MACE-MPA-0 (machine-learned potential) predicts that CrInO3 in No. 33 (+2.4% biaxial (100) strain at constant perpendicular cell length) has a total energy per atom referenced to zero strain of 14.95 meV atom⁻¹ and a direction-averaged in-plane stress σip (positive for tension) of 8.536 GPa.
PBE+D3(BJ) predicts that CrN in I4/mmm has an electronic density of states near the Fermi level (within about 0.2 eV) of 0.624 states/eV per atom and an avg. Fermi velocity vF of 3.182 10⁵ m/s.
r2SCAN meta-GGA gives a sheet of Bi2SSe2 an ionisation energy of 6.27 eV.
r2SCAN+D3(BJ) predicts that TaSnSe4 in P2/m (remark: doubtful: it includes the strain energy of another functional's geometry) has a formation energy from the elements of -0.64 eV/atom.
r2SCAN meta-GGA gives NbO2 in No. 141 an electronic density of states near the Fermi level (within about 0.2 eV) of 0.222 states/eV per atom.
PW91 gives Bi3N3O4Ta2 in No. 119 an electronic density of states near the Fermi level (within about 0.4 eV) of 0.190 states/eV per atom.
DFT (PBEsol) gives baddeleyite-type O2Ti in No. 14 (under biaxial strain of -0.8% in the (001) plane) a harmonic mean of the directional hole effective masses of 0.972 m_e, a total energy per atom referenced to zero strain of 1.823 meV atom⁻¹ and a direction-averaged in-plane stress σip (positive for tension) of -3.481 GPa. In experiments on unstrained O2Ti (anatase, I41/amd), the hole mass is 0.8 m_e.
PET-OMat-S (machine-learned potential) gives In2NiS4 in No. 227 a formation energy from the elements of -0.41 eV/atom.
mBJ gives Ga4P2AsSb in Cm a me* of 0.12 m_e.
r2SCAN meta-GGA gives Sr3GeSe4 in Pm-3m a cell volume per atom of 29.1 Å³/atom.
HSE06@PBE gives BrCsI2Sn perovskite in No. 123 a calculated band gap of 0.79 eV. When BrCsI2Sn (phase not stated) is measured, the optical gap is 1.37 eV (Tauc plot).
SevenNet-l3i5 (machine-learned potential) gives Al2CuNi2Ru in No. 115 (20 GPa) (remark: doubtful: it relaxed to a cell whose proportions differ from the given one's by over 8%) a cell volume per atom of 13.2 Å³/atom.
HSE06@PBE predicts that CaClCsI2 in No. 123 has a calculated smallest valence-to-conduction band gap at the same k-point of 5.237 eV.
vdW-DF predicts that BiCuOSe in No. 129 (remark: without LO-TO splitting) has a highest optical phonon frequency at Γ of 400 1/cm.
DFT-LDA predicts that C2GeSi in No. 115 (remark: without LO-TO splitting) has a highest optical phonon frequency at Γ of 799 1/cm.
DFT (PBE) predicts that GaInN2 in No. 6 has a calculated smallest valence-to-conduction band gap at the same k-point of 0.746 eV. As measured, In0.5Ga0.5N (alloy, wurtzite, P63mc) has a band gap of 1.75 eV (film, 295 K, optical absorption).
MACE-MPA-0 (machine-learned potential) predicts that O2Sc2Te in No. 139 has a c44 of 15.67 GPa, a Hill-averaged Poisson ratio of 0.301, a polycrystalline longitudinal sound velocity of 5.142 km/s, a transverse sound velocity vt of the polycrystalline aggregate of 2.745 km/s and a θD from elastic constants of 359.9 K.
HSE06@PBE predicts that KS2Y in No. 166 has a calculated band gap of 3.45 eV. Experiment gives KS2Y (R-3m) a band gap of 4.01 eV (doped, band edge in photoluminescence excitation).
DFT (PBEsol) predicts that WC-type NbN in P-6m2 (+0.75% shear strain between [0001] and [1-100]) has a mean NN distance of 2.204 Å, a smallest first-neighbour distance of niobium of 2.204 Å and a first-shell Nb bond distance (max.) of 2.220 Å.
optB88-vdW predicts that ilmenite CdSnO3 in R-3 (on the lattice of CaSnO3) (remark: doubtful) has a harmonic mean of the directional hole effective masses of 2.599 m_e.
r2SCAN+rVV10 gives PdSeS in P21/c (+1% uniaxial strain along [001], other dimensions held) a total energy per atom referenced to zero strain of 0.224 meV atom⁻¹ and a σ_uniaxial (tensile > 0) of 0.327 GPa.
revPBE gives Hf2LaO7Sc in No. 15 (ordered, space group C2, 33% unlike pairs) a me* of 0.69 m_e.
CHGNet 0.3.0 (machine-learned potential) gives CuPt-ordered AsIn2Sb in No. 160 (under biaxial strain of +1% in the (10-10) plane) a total energy per atom referenced to zero strain of 0.005 meV atom⁻¹ and a direction-averaged in-plane stress σip (positive for tension) of 0.018 GPa.
DFT-LDA gives GeO4Si in No. 65 (uniaxial strain ∥ [100]: -1.2%) a calculated smallest valence-to-conduction band gap at the same k-point of 2.681 eV.